DFT results

CCa2Ni6Sn [R-3m] by r²SCAN -> volume 15 Å³ per atom
AgAu2CsSe2 [C2/m], C2/m order with 33% unlike pairs by r²SCAN -> volume 32 Å³ per atom
Al3Ni4Ta [P4/mmm] by r²SCAN -> volume 12 Å³ per atom
ordered Ta0.1Nb0.9 [P4/mmm], -1% biaxial strain in the (001) plane by GFN1-xTB (tight binding) -> volume 19 Å³ per atom
Bi2O6Te [Cmce], at 9 GPa by SG4 -> volume 12 Å³ per atom
CrPt2V [P4/mmm] by GGA-PBEsol (remark: doubtful: the run may have ended in a false, metastable or unconverged electronic or spin state) -> volume 13 Å³ per atom
Al2Cu2PtRu [Fmm2] by GGA-PBEsol -> volume 14 Å³ per atom
Cl3CsGa [Pm-3m], started as Pm-3m by GGA-PBEsol -> volume 26 Å³ per atom
C5HfNb2Si2 [R3m] by PET-OMAD-S (machine-learned potential) -> volume 13 Å³ per atom
Cl3RbSr [R-3] by PET-OMat-S (machine-learned potential) -> volume 37 Å³ per atom
CdCu2Se3SiTe [Cm], at 0.5 GPa by SevenNet-l3i5 (machine-learned potential) -> volume 24 Å³ per atom
CO2 phase III, at 4 GPa by LDA -> volume 11 Å³ per atom; vs measured: CO2 (Pa-3) at ambient pressure: volume = 14.82 Å³/atom (150 K, diffraction)
CaGePd2Si [P4/nmm] by GGA-PBEsol -> volume 18 Å³ per atom
CdGeO6Zn3 [R3m] by r²SCAN -> volume 12 Å³ per atom
SeTe2Zr3 [C2/m] by BEEF-vdW -> volume 26 Å³ per atom
AgF4Pt [C2/m] by AM05 -> volume 15 Å³ per atom